DFT results

| Crystal | Symmetry | Case | Theory | Remark | Result | lab value |
|---|---|---|---|---|---|---|
| AlRhU | P-62m | Ni_Rh (next to 6 Al and 3 U), substitution level 1/9 | DFT-LDA | - | mean density of states in a window of roughly ±0.4 eV centred on EF 1.852 states/eV per atom; near-EF spin polarization 48.76 %; total spin magnetic moment of the cell 14.47 μ_B; highest spin magnetic moment among all atomic sites 1.447 μ_B | - |
| Se8Sn2TaV | P-1 | - | PET-OMat-S (machine-learned potential) | doubtful: it includes the strain energy of another functional's geometry | E_form -0.49 eV atom⁻¹ | - |
| Ti7FeIn4N4 | C2/m | close pair | DFT (PBEsol) | - | mean density of states in a window of roughly ±0.4 eV centred on EF 0.589 states/eV per atom; near-EF spin polarization 0.97 %; total spin magnetic moment of the cell 5.107 μ_B; highest spin magnetic moment among all atomic sites 2.111 μ_B | - |
| LaMg4Y | F-43m | In_Mg, substitution level 1/32 | hybrid DFT (HSE06) | - | mean density of states in a window of roughly ±0.4 eV centred on EF 0.797 states/eV per atom | - |
| Ti2Sn | P63/mmc | Lu substituting for Ti (11-fold site), 25% Lu | DFT (r2SCAN) | - | lattice parameter along the a axis 4.869 Å; unit-cell parameter c 5.826 Å; doped-site bond distance d_avg, averaged over the 11 nearest neighbours 3.055 Å; ΔV_atom/V_atom 9.865 % | - |
| Al2CaSe4(100) surface | I422 | film 11.2 angstroms in thickness | hybrid DFT (HSE06) | - | E_vac − E_VBM 6.77 eV | - |
| Ir5MoTi4 | P4/mmm | - | r2SCAN+SOC | - | mean density of states in a window of roughly ±0.2 eV centred on EF 0.828 states/eV per atom | - |
| stishovite (SiO2) | P42/mnm | (100) surface, 10.5 Å film | HSE06@PBE | - | theoretical band gap 6.74 eV | bulk SiO2 (P42/mnm): optical gap 8.75 eV (single crystal, 290 K, optical absorption threshold) |